Computed values

GGA-PBEsol run on CuIrAl₁₀ (#47), 2 + 2 superlattice finished: ΔEf = -0.19 eV per atom
mBEEF run on TiMnV₄Mo₂ (#47), 1 + 1 superlattice (remark: doubtful: it includes the strain energy of another functional's geometry) finished: ΔEf = -0.02 eV per atom
LDA run on Rb₂TeSeS₄ (#1) (remark: doubtful: it includes the strain energy of another functional's geometry) finished: ΔEf = -0.59 eV per atom
SevenNet-l3i5 (machine-learned potential) run on Ni₄CuAu (#164), 1 + 1 superlattice finished: shear modulus (VRH average) = 46.00 GPa, E_VRH = 123.9 GPa, stiffness matrix element C11 = 204.0 GPa, stiffness matrix element C12 = 89.15 GPa, stiffness matrix element C13 = 101.7 GPa, stiffness matrix element C33 = 222.7 GPa
r²SCAN run on CaSeO4 (I41/a) finished: direction-averaged hole mass mh (harmonic mean) = 6.099 m0
r²SCAN run on CsRbZn₂P₂ (#164) finished: conduction-band effective mass = 0.40 m0
PET-OMAD-S (machine-learned potential) run on WBC (#13), 2 + 2 superlattice finished: shear modulus (VRH average) = 239.9 GPa, E_VRH = 588.2 GPa, Poisson's ratio (Voigt–Reuss–Hill average) = 0.226, longitudinal sound speed in the polycrystalline material = 7.249 km/s, transverse sound velocity vt of the polycrystalline aggregate = 4.313 km/s, Debye temperature derived from elastic moduli = 686.8 K
GGA-PBEsol run on MoPt2-type VPt2 (Immm) finished: ΔEf = -0.58 eV per atom [experimental value: formation enthalpy -111.6 kJ/mol (direct synthesis calorimetry at 1473 K)]
GGA-PBEsol run on CsHTe (#11) (remark: doubtful) finished: conduction-band effective mass = 0.66 m0
GGA-PBEsol run on MgZn₃Hg₂TeSSe₄ (#8), 1 + 1 superlattice (remark: doubtful: the gap is so narrow that the bands may be inverted) finished: conduction-band effective mass = 0.05 m0
HSE12s run on ZnSnO₃, two-dimensional crystal, two layers, parallel, O over Zn (remark: doubtful) finished: E_vac − E_CBM = 5.69 eV
BEEF-vdW run on TiNbMoCu (#47), 2 + 2 superlattice finished: ΔEf = -0.06 eV per atom
GGA-PBEsol run on K₆OS₂ (#164) finished: ΔEf = -1.04 eV per atom
GGA-PBEsol run on V6GaIr (F4132), 2 + 2 superlattice finished: calculated E_gap = 0.00 eV
PET-OMAD-S (machine-learned potential) run on MgYCuAsP (#156), 1 + 1 superlattice finished: stiffness matrix element C44 = 42.03 GPa, maximum phonon frequency at Γ (simulation cell) = 339.4 cm-1, Poisson's ratio (Voigt–Reuss–Hill average) = 0.273, longitudinal sound speed in the polycrystalline material = 5.405 km/s, transverse sound velocity vt of the polycrystalline aggregate = 3.021 km/s, Debye temperature derived from elastic moduli = 374.3 K
DD-r²SCANH run on YZnAsO (#129) finished: optical transition energy (median) = 4.964 eV